First-principles data

With r2SCAN+DMFT at 600 K with a fixed double counting, paramagnetic, we obtain for tetragonal MgTi4Mn2 (space group I4/mmm) (double counting: fixed, bands: r2scan, kelvin: 600) a paramagnet's gap by DMFT of 0.0 eV, a paramagnet's largest lasting local moment along one axis by DMFT of 1.90 μB and a largest instantaneous local moment along one axis by DMFT of 2.65 μB. With r2SCAN+DMFT at 600 K with a fixed double counting, paramagnetic, we obtain for orthorhombic Cr3CAs (space group Cmcm) (double counting: fixed, bands: r2scan, kelvin: 600) a paramagnet's gap by DMFT of 0.0 eV. Calculations on cubic ZrCo5 (space group F-43m) (double counting: fixed, bands: pbesol, kelvin: 600) with PBEsol+DMFT at 600 K with a fixed double counting, paramagnetic yield a paramagnet's gap by DMFT of 0.0 eV, a paramagnet's largest lasting local moment along one axis by DMFT of 1.39 μB and a largest instantaneous local moment along one axis by DMFT of 1.78 μB. Calculations on tetragonal NiPd6Ga (space group P4/mmm) (double counting: fixed, bands: pbesol, kelvin: 600) with PBEsol+DMFT at 600 K with a fixed double counting, paramagnetic yield a paramagnet's gap by DMFT of 0.0 eV, a mass enhancement by DMFT of 1.35, an electronic heat capacity coefficient γ by DMFT, per formula unit of 26.2 mJ/(mol K²), a paramagnet's largest lasting local moment along one axis by DMFT of 0.54 μB and a largest instantaneous local moment along one axis by DMFT of 1.06 μB. Calculations on rhombohedral NbV2C2 (space group R-3m) with PBEsol+DMFT at 600 K with a fixed double counting, paramagnetic yield a paramagnet's gap by DMFT of 0.0 eV, a mass enhancement by DMFT of 1.21, an electronic heat capacity coefficient γ by DMFT, per formula unit of 7.6 mJ/(mol K²), a largest instantaneous local moment along one axis by DMFT of 1.77 μB and a paramagnet's largest lasting local moment along one axis by DMFT of 0.12 μB. Calculations on MnGe (space group P213) (double counting: fixed, bands: r2scan, kelvin: 600) with r2SCAN+DMFT at 600 K with a fixed double counting, paramagnetic yield a paramagnet's gap by DMFT of 0.0 eV and an instantaneous local moment by DMFT of 2.64 μB. When MnGe (P213) is measured, the band gap is 0 eV (a metal, no gap). With r2SCAN+DMFT at 600 K with a fixed double counting, paramagnetic, we obtain for trigonal CoNi (space group P-3m1) (double counting: fixed, bands: r2scan, kelvin: 600) a paramagnet's gap by DMFT of 0.0 eV. With PBEsol+DMFT at 600 K with J = 0.7 eV and a fixed double counting, paramagnetic, we obtain for monoclinic Nb4Fe5Ge3 (space group C2/m) (j: 0.7, double counting: fixed, bands: pbesol, kelvin: 600) a paramagnet's gap by DMFT of 0.0 eV, a mass enhancement by DMFT of 2.09, an electronic heat capacity coefficient γ by DMFT, per formula unit of 108.1 mJ/(mol K²), a paramagnet's largest lasting local moment along one axis by DMFT of 0.99 μB and a largest instantaneous local moment along one axis by DMFT of 1.96 μB. With r2SCAN+DMFT at 600 K with a fixed double counting, paramagnetic, we obtain for trigonal Mn5NiSi6 (space group P3) (double counting: fixed, bands: r2scan, kelvin: 600) a paramagnet's gap by DMFT of 0.0 eV, a paramagnet's largest lasting local moment along one axis by DMFT of 0.95 μB and a largest instantaneous local moment along one axis by DMFT of 2.01 μB. With r2SCAN+DMFT at 600 K with no U on the anions and a fixed double counting, paramagnetic, we obtain for cubic CdTi2Se4 (space group Fd-3m) (double counting: fixed, bands: r2scan, kelvin: 600) a paramagnet's gap by DMFT of 0.0 eV, a paramagnet's largest lasting local moment along one axis by DMFT of 0.73 μB and a largest instantaneous local moment along one axis by DMFT of 1.56 μB. Calculations on tetragonal Co4Ni7PdH (space group P4/mmm) (double counting: fixed, bands: r2scan, kelvin: 600) with r2SCAN+DMFT at 600 K with a fixed double counting, paramagnetic yield a paramagnet's gap by DMFT of 0.0 eV, a paramagnet's largest lasting local moment along one axis by DMFT of 1.01 μB and a largest instantaneous local moment along one axis by DMFT of 1.66 μB. With PBEsol+DMFT at 600 K with a fixed double counting, paramagnetic, we obtain for rutile FeO2 (double counting: fixed, bands: pbesol, kelvin: 600) a paramagnet's gap by DMFT of 0.0 eV, a paramagnet's largest lasting local moment along one axis by DMFT of 1.71 μB and a largest instantaneous local moment along one axis by DMFT of 2.25 μB. With r2SCAN+DMFT at 600 K with J = 0.72 eV and a fixed double counting, paramagnetic, we obtain for trigonal MnTaTe2 (space group P3m1) (j: 0.72, double counting: fixed, bands: r2scan, kelvin: 600) a paramagnet's gap by DMFT of 0.0 eV, a paramagnet's largest lasting local moment along one axis by DMFT of 1.79 μB and a largest instantaneous local moment along one axis by DMFT of 2.48 μB. Calculations on trigonal V8BC13H13Se16 (space group P3) (double counting: fixed, bands: pbesol, kelvin: 600) with PBEsol+DMFT at 600 K with a fixed double counting, paramagnetic yield a paramagnet's gap by DMFT of 0.0 eV, a mass enhancement by DMFT of 1.67, an electronic heat capacity coefficient γ by DMFT, per formula unit of 115.1 mJ/(mol K²), a paramagnet's largest lasting local moment along one axis by DMFT of 0.76 μB and a largest instantaneous local moment along one axis by DMFT of 1.96 μB. With r2SCAN+DMFT at 600 K with U = 6.8 eV and a fixed double counting, paramagnetic, we obtain for mackinawite (FeS) (space group P4/nmm) (u: 6.8, double counting: fixed, bands: r2scan, kelvin: 600) a paramagnet's gap by DMFT of 0.0 eV, a paramagnet's largest lasting local moment along one axis by DMFT of 0.76 μB and a largest instantaneous local moment along one axis by DMFT of 2.09 μB. As measured, FeS (P-62c) has a band gap of 0.1 eV (p-type). Calculations on trigonal MgTi2CN2 (space group P-3m1) with PBEsol+DMFT at 600 K with a fixed double counting, paramagnetic yield a paramagnet's gap by DMFT of 0.0 eV, a mass enhancement by DMFT of 1.05, an electronic heat capacity coefficient γ by DMFT, per formula unit of 0.7 mJ/(mol K²), a largest instantaneous local moment along one axis by DMFT of 1.49 μB and a paramagnet's largest lasting local moment along one axis by DMFT of 0.04 μB.